DFT results

When Ba₂Sr₂Cu₂Fe₂O₉ [P4/mmm] is calculated with r2SCAN, the maximum on-site magnetic moment is 3.47 μB, the saturation magnetization is 0.00 T and the energy gain of the FM state over the most stable alternative spin configuration is -153 meV per magnetic atom.
We ran r2SCAN on Mn₂FeBe₃ [P-3m1] and found that its maximum on-site magnetic moment is 2.74 μB, its saturation magnetization is 1.47 T, its magnitude of the spin polarization at the Fermi level is 49 % and its energy gain of the FM state over the most stable alternative spin configuration is 36 meV per magnetic atom.
We ran r2SCAN on Na₂MnNiH₆ [P4/mbm] and found that its maximum on-site magnetic moment is 3.40 μB, its saturation magnetization is 0.00 T and its energy gain of the FM state over the most stable alternative spin configuration is -63 meV per magnetic atom.
We ran r2SCAN+U on Cu4CrF15 [C2/c] and found that its maximum on-site magnetic moment is 2.17 μB and its saturation magnetization is 0.00 T.
When CaCuFe₂O₅ [P2₁/m] is calculated with r2SCAN, the maximum on-site magnetic moment is 3.72 μB, the saturation magnetization is 0.00 T and the energy gain of the FM state over the most stable alternative spin configuration is -72 meV per magnetic atom.
We ran r2SCAN+U on Ac₂NiVO₆ [C2/m] and found that its maximum on-site magnetic moment is 1.68 μB, its saturation magnetization is 0.28 T and its energy gain of the FM state over the most stable alternative spin configuration is 2 meV per magnetic atom.
When MnCo3 [R-3m] is calculated with r2SCAN, the maximum on-site magnetic moment is 3.37 μB, the saturation magnetization is 2.29 T, the magnitude of the spin polarization at the Fermi level is 47 % and the energy gain of the FM state over the most stable alternative spin configuration is 238.8 meV per magnetic atom. In experiments on Co0.75Mn0.25 (alloy, Fm-3m), the ordered moment is 0.6 μB (for Co, average moment) and the saturation moment per atom is 0.5 μB (magnetisation).
We ran r2SCANh on TiVF₈ [P4/mmm] and found that its maximum on-site magnetic moment is 0.76 μB, its saturation magnetization is 0.00 T and its energy gain of the FM state over the most stable alternative spin configuration is -27 meV per magnetic atom.
We ran r2SCAN on NaCr₅Se₈ [C2/m] and found that its maximum on-site magnetic moment is 3.42 μB, its saturation magnetization is 0.60 T, its magnitude of the spin polarization at the Fermi level is 92 % and its energy gain of the FM state over the most stable alternative spin configuration is 32 meV per magnetic atom.
When CaLa₂NiO₆ [Cmc2₁] is calculated with r2SCAN+U, the maximum on-site magnetic moment is 1.88 μB, the saturation magnetization is 0.31 T, the magnitude of the spin polarization at the Fermi level is 100 % and the energy gain of the FM state over the most stable alternative spin configuration is 8 meV per magnetic atom.
We ran r2SCAN+U on Fe₃O₂F₅ [C2] and found that its maximum on-site magnetic moment is 4.02 μB and its energy gain of the FM state over the most stable alternative spin configuration is -184 meV per magnetic atom.
We ran r2SCAN on NaLiGd₂O₄ [P2₁] and found that its maximum on-site magnetic moment is 6.85 μB, its saturation magnetization is 0.00 T and its energy gain of the FM state over the most stable alternative spin configuration is -6 meV per magnetic atom.
We ran r2SCAN on MnFeSe₂ [Pccm] and found that its maximum on-site magnetic moment is 4.08 μB, its saturation magnetization is 0.00 T and its energy gain of the FM state over the most stable alternative spin configuration is -305 meV per magnetic atom.
When Co₂NiRh [I-4] is calculated with r2SCAN, the maximum on-site magnetic moment is 2.07 μB, the saturation magnetization is 1.36 T, the magnitude of the spin polarization at the Fermi level is 67 % and the energy gain of the FM state over the most stable alternative spin configuration is 80.6 meV per magnetic atom.
We ran r2SCAN on K₃NiSiO₅ [P-1] and found that its maximum on-site magnetic moment is 0.68 μB.
When TiCu [Pmma] is calculated with PBE, the maximum on-site magnetic moment is 0.52 μB, the saturation magnetization is 0.30 T, the magnitude of the spin polarization at the Fermi level is 41 % and the energy gain of the FM state over the most stable alternative spin configuration is 5.9 meV per magnetic atom.